crystal & space group & theory & remark & magnetic moment per atom [μ_B/atom] & measured \\
\hline
Mg$_{2}$AuBS$_{4}$ & I$\bar{4}$2m, #121 & HSE06 hybrid DFT & - & 0.00 & - \\
AlZr7N8 & Fm-3m & r2SCAN meta-GGA & - & 0.00 & - \\
minrecordite CaZn(CO$_{3}$)$_{2}$ & - & HSE06 hybrid DFT & - & 0.00 & - \\
ZrGa$_{3}$ & I4/mmm, #139 & r2SCAN meta-GGA & - & 0.00 & - \\
ZnAlSbTe & R3m, #160 & r²SCAN+rVV10 & - & 0.00 & - \\
Mg$_{3}$WO$_{6}$ & R3, #146 & r2SCAN meta-GGA & - & 0.00 & - \\
defect chalcopyrite CdAl2Te4 & I-4 & r²SCAN+rVV10 & - & 0.00 & - \\
LiRhAl$_{2}$ & Fm$\bar{3}$m, #225 & r²SCAN+rVV10 & - & 0.00 & - \\
Bi$_{7}$TiSi$_{8}$O$_{28}$ & P1, #1 & r2SCAN meta-GGA & the magnetic order is undecided & 0.02 & - \\
Sn$_{3}$SiO$_{5}$ & Cc, #9 & r2SCAN meta-GGA & - & 0.00 & - \\
Zr3C2N & Immm & r2SCAN meta-GGA & - & 0.00 & - \\
Y$_{2}$Te$_{5}$ & P4/nmm, #129 & r2SCAN meta-GGA & - & 0.00 & - \\
Fe3Pd4 & I4/mmm & r2SCAN meta-GGA & - & 1.54 & - \\
Cs$_{4}$IrO$_{4}$ & C2/m, #12 & r²SCAN+rVV10 & the magnetic order is undecided & 0.00 & - \\
NaYHgS$_{3}$ & Cmcm, #63 & HSE06+D3 & - & 0.00 & - \\
Na$_{3}$Cu$_{2}$FeO$_{6}$ & C2/m, #12 & r²SCAN+U & - & 0.00 & - \\
Bi$_{7}$CoAl$_{8}$(BO$_{3}$)$_{16}$ & C2, #5 & r2SCAN meta-GGA & the magnetic order is undecided & 0.05 & - \\
AlZr$_{4}$N$_{3}$ & P6$_{3}$/mmc, #194 & DFT (PBEsol) & - & 0.00 & - \\
Ti$_{4}$FeSb$_{2}$ & I4/mcm, #140 & DFT (PBEsol) & the magnetic order is undecided & 0.08 & - \\
SrRuP & P4/nmm, #129 & r²SCAN+rVV10 & - & 0.00 & - \\
Zr7GeMo4O16(PO4)8 & P1 & HSE06 hybrid DFT & - & 0.00 & - \\
FeSi-type CoSi & - & r2SCAN meta-GGA & - & 0.00 & - \\
CSe15O32 & Cm & HSE06+D3 & - & 0.00 & - \\
Heusler Ru$_{2}$TaGa & - & r2SCAN meta-GGA & - & 0.00 & - \\
LaBi & Fm$\bar{3}$m, #225 & r²SCAN+rVV10 & - & 0.00 & - \\
PrPd2PtB & P4mm & r2SCAN meta-GGA & 4f moments left out & 0.00 & - \\
NpPu$_{6}$O$_{12}$ & R$\bar{3}$, #148 & r2SCAN meta-GGA & - & 1.63 & - \\
TaNb$_{2}$Si$_{2}$ & P4/mbm, #127 & r2SCAN meta-GGA & - & 0.00 & - \\
pyrochlore Lu$_{2}$Mn$_{2}$O$_{7}$ & - & r2SCAN meta-GGA & - & 0.55 & saturation moment per atom = 0.4727 μB (powder, 5 K, magnetization versus field) \\
Y$_{2}$CdS$_{4}$ thiospinel & - & r2SCAN meta-GGA & - & 0.00 & - \\
CdGa$_{4}$As$_{4}$S & R3m, #160 & r²SCAN+rVV10 & - & 0.00 & - \\
BiB31N32 & Imm2 & HSE06+D3 & the magnetic order is undecided & 0.03 & - \\